Task: estimate the SevenNet-l3i5 (machine-learned potential) result for Zr2Al (No. 140) (-0.5% biaxial strain in the (001) plane).
Answer: mean atomic volume 21 Å^3/atom

Task: estimate the rev-vdW-DF2 result for ScGe2SbS5 (No. 156).
Answer: mean atomic volume 21 Å^3/atom

In the lab, ZnSiO3 (C2/c) shows a volume of 11.05 Å³/atom (diffraction).
Task: estimate the SevenNet-0 (machine-learned potential) result for ZnSiO3 (zinc metasilicate) (No. 62).
Answer: mean atomic volume 9 Å^3/atom

Experiment gives ZnGeN2 (Pna21) at ambient pressure a volume of 11.40 Å³/atom (diffraction).
Task: estimate the PET-OMAD-S+D3(BJ) (machine-learned potential) result for ZnGeN2 (R3m) (at 12 GPa).
Answer: mean atomic volume 11 Å^3/atom

Q: What does PBEsol give for Ba2SnTiO6 (No. 38)?
A: The mean atomic volume is 13 Å^3/atom.

Q: What does PET-OMAD-S (machine-learned potential) give for PbSnF4 (C2221)?
A: The mean atomic volume is 18 Å^3/atom.

Task: estimate the r²SCAN result for InAlPSb (No. 160).
Answer: mean atomic volume 27 Å^3/atom

Task: estimate the MACE-MPA-0 (machine-learned potential) result for TiTaC2 (No. 123) (-1% uniaxial strain along [100]).
Answer: mean atomic volume 11 Å^3/atom

In the lab, unstrained BaCaGa4O8 (Imm2) shows a volume of 14.01 Å³/atom (293 K, diffraction).
Q: What does PBEsol give for BaCaGa4O8 (No. 44) (+2% biaxial strain in the (001) plane)?
A: The mean atomic volume is 14 Å^3/atom.

Q: What does r²SCAN give for AlInP2 (P4/mmm)?
A: The mean atomic volume is 19 Å^3/atom.

Q: What does PET-OMat-S (machine-learned potential) give for CoCuGa3 (No. 156)?
A: The mean atomic volume is 15 Å^3/atom.

Measurements on CdCuF4 (I4/mcm) find a volume of 12.21 Å³/atom (293 K, diffraction).
Q: What does MACE-MPA-0 (machine-learned potential) give for CdCuF4 (No. 123) (remark: not the ground state)?
A: The mean atomic volume is 12 Å^3/atom.

Task: estimate the PET-OMAD-S (machine-learned potential) result for Ga3PSb2 (I4/mmm) (remark: doubtful: it relaxed to a cell whose proportions differ from the given one's by over 8%).
Answer: mean atomic volume 21 Å^3/atom

Experiment gives TaN (P6/mmm) a volume of 11.31 Å³/atom (diffraction).
Q: What does PBE give for TaN (tantalum(III) nitride) (No. 186)?
A: The mean atomic volume is 13 Å^3/atom.

Task: estimate the GFN1-xTB (tight binding) result for In2Ga5As7 (R3m).
Answer: mean atomic volume 24 Å^3/atom

Task: estimate the PET-OMat-S+D3(BJ) (machine-learned potential) result for LiCaSb (No. 129) (+1% biaxial strain in the (001) plane).
Answer: mean atomic volume 24 Å^3/atom

Task: estimate the MACE-MPA-0+D3(BJ) (machine-learned potential) result for Ba2SrTi3O9 (No. 65).
Answer: mean atomic volume 13 Å^3/atom

In the lab, Sb (Pm-3m) at ambient pressure shows a volume of 31.55 Å³/atom (diffraction).
Task: estimate the LDA+SOC result for simple cubic elemental antimony (at 3 GPa).
Answer: mean atomic volume 27 Å^3/atom

Q: What does PBEsol give for Al3N2As (No. 156)?
A: The mean atomic volume is 14 Å^3/atom.

Q: What does AM05 give for Ge2SnS2Te (No. 44)?
A: The mean atomic volume is 24 Å^3/atom.

Task: estimate the PBE result for CsTlF2 (No. 123).
Answer: mean atomic volume 26 Å^3/atom

Q: What does LDA give for In3Cu3Sb2 (No. 25)?
A: The mean atomic volume is 20 Å^3/atom.

Q: What does PBE give for In3GaP4 (P-43m)?
A: The mean atomic volume is 25 Å^3/atom.

Q: What does PBE give for Ir2Pd2GeSi (No. 156) (+1% biaxial strain in the (10-10) plane)?
A: The mean atomic volume is 15 Å^3/atom.